Computed values

Within DFT-r2SCAN, Ba₃Lu₄O₉ (R3, no. 146) is found to have an a-axis lattice constant of 5.999 Å, a unit cell dimension c of 24.87 Å, a mass density of 8.072 g/cm^3, an average distance from each atom to its closest neighbor of 2.270 Å, a shortest center-to-vertex distance in the O coordination polyhedron of 2.161 Å and a longest O–neighbour distance in the first coordination sphere of 2.356 Å. Measurements on it find a = 6.03, c = 24.753 Å (diffraction). Within DFT-r2SCAN, ZrTiNSe (P-6m2) is found to have a formation enthalpy of -1.59 eV atom⁻¹. Within DFT-HSE06, scheelite-type calcium molybdate (+1% isotropic strain within the (110) plane) is found to have a cell volume per atom of 13.3 Å^3/atom. In experiments on unstrained CaMoO4 (I41/a), the volume is 12.98 Å³/atom (diffraction). Within MACE-MPA-0 (machine-learned potential), ZrSiCSn (P3m1, no. 156) (remark: doubtful: the cell is unstable against strain in DFT) is found to have a C11 of 110.9 GPa, a C12 of 69.33 GPa, a C13 of 44.53 GPa, a C33 of 201.0 GPa and a C44 of -71.98 GPa. Within GAM, Pb₂Sn₂SeSTe₂ (P2/m, no. 10) is found to have a formation enthalpy of -0.28 eV atom⁻¹. Within DFT-PBEsol, tungsten digermanide (WGe₂) (I4/mmm, no. 139) (-2% isotropic strain within the (001) plane) is found to have a min. optical phonon freq. at Γ (imag. as negative) of 183.4 cm^-1. Within DFT-PBEsol, Mo₂Ru₃Ni (P3m1, no. 156) (applied [11-20]–[1-100] shear of +1.5%) is found to have a DOS within ~0.2 eV of E_F of 1.049 states/eV per atom, a strain energy of 0.860 meV atom⁻¹ and a shear stress of 1.407 GPa. MgLa₂TiO₆ (R-3, no. 148) was studied in DFT-r2SCAN, where its static k value equals 44.9. Experimentally, MgLa2TiO6 (complex perovskite, P21/c) has a static permittivity of 27.6 (at microwave frequency). CuZnBi (F-43m) was studied in DFT-r2SCAN, where its calculated bandgap equals 0.00 eV. Within DFT-PBEsol, CaGaAlSe₂S₂ (P2₁, no. 4) (-0.8% isotropic strain within the (010) plane) (remark: doubtful: two programs disagree under PBEsol) is found to have a calculated bandgap of 1.15 eV. NbTiC (Pmmn) was studied in DFT-r2SCAN, where its formation enthalpy equals -0.65 eV atom⁻¹. LaZr₂Ir₂ (I4/mmm, no. 139) (under 1 GPa pressure) was studied in PET-MAD-S 1.6 (machine-learned potential), where its min. optical phonon freq. at Γ (imag. as negative) equals 60.51 cm^-1. ZrPdSi₂ (R-3m, no. 166) was studied in DFT-PBEsol, where its C13 equals 109.7 GPa, its C33 equals 179.4 GPa, its C44 equals 75.78 GPa, its ħω_p (directional average) equals 3.698 eV, its ħω_p,ab equals 3.529 eV and its intraband plasma frequency ω_p (E ∥ c) equals 4.014 eV. Cd4MgSe5 (R-3m) was studied in DFT-r2SCAN, where its calculated bandgap equals 0.36 eV. BaCdBiH (P3m1, no. 156) was studied in DFT-PBEsol, where its min. optical phonon freq. at Γ (imag. as negative) equals 79.63 cm^-1. Within vdW-DF3-opt1, BaWS₄ (I4₁/amd, no. 141) is found to have an average electron effective mass of 0.58 m0. Within r²SCAN+SOC, La₂YHf (Pmmm, no. 47) is found to have a cell volume per atom of 31.4 Å^3/atom. ScZrRuIr (F-43m, no. 216) was studied in PBEsol+DMFT, where its calculated bandgap equals 0.00 eV. Within DFT-PBEsol, Co₅Ga (Cmmm, no. 65) is found to have a mass density of 9.340 g/cm^3, an average distance from each atom to its closest neighbor of 2.425 Å, an a-axis lattice constant of 3.522 Å, a lattice parameter b of 10.51 Å, a unit cell dimension c of 3.502 Å and a mean first-shell distance at the Co site of 2.598 Å. Within PET-OMat-S+D3(BJ) (machine-learned potential), GeTe2 (Fdd2) (-1.5% biaxial strain in the (001) plane) is found to have a strain energy of 1.685 meV atom⁻¹ and a mean in-plane stress (negative in compression) of -0.508 GPa. InAl4P4As (R3m) (+1% uniaxial strain along [1-100]) was studied in GFN1-xTB (tight binding), where its cell volume per atom equals 22.5 Å^3/atom. Within DFT-r2SCAN, BaSrH₃I (C2/m, no. 12) (lattice fixed to that of BaSrH₃Br) is found to have an average distance from each atom to its closest neighbor of 2.656 Å and a ⟨d⟩ from the I site to its 14 NNs of 3.539 Å. Within LAK, AgAu (P4/nmm, no. 129) (lattice fixed to that of AgIn) (remark: doubtful) is found to have a mean magnitude of the group velocity on the Fermi surface of 10.73 10⁵ m/s. Within DFT-PBEsol, Mn5Fe3 (R32) is found to have a B_0 of 192 GPa.